When Ba2 Ca1 Li4 P4 Sr1 (C2/m) (+1.5% axial strain in the [100] direction) is calculated with HSE06, the computed band gap is 1.62 eV.
When Al2 As1 In3 N4 (Imm2) ((001)-plane biaxial strain: +0.8%) is calculated with GAM, the computed band gap is 0.00 eV.
When Fe3PtNi12 (P4/mmm) is calculated with HSE06, the computed band gap is 0.00 eV.
When P1 Pb1 Zr2 (P6₃/mmc) ((101̄0)-plane biaxial strain: -1.5%) is calculated with HSE06, the computed band gap is 0.00 eV.
When AgS2O5 (C2/c) is calculated with rev-vdW-DF2, the computed band gap is 0.00 eV.
When Cd5 Hg3 S7 Se1 (P3m1) (constrained to the Hg₃Zn₅S₇Se lattice) is calculated with B1WC, the computed band gap is 1.36 eV.
Experimentally, LiGaSe2 (I-42d) has a band gap of 3.4 eV (powder, optical band gap). We ran r2SCAN on LiGaSe2 (I-42d) and found that its computed band gap is 2.70 eV.
When In3Al3As4P2 (Cm) (at 1 GPa) is calculated with r2SCAN, the computed band gap is 1.46 eV.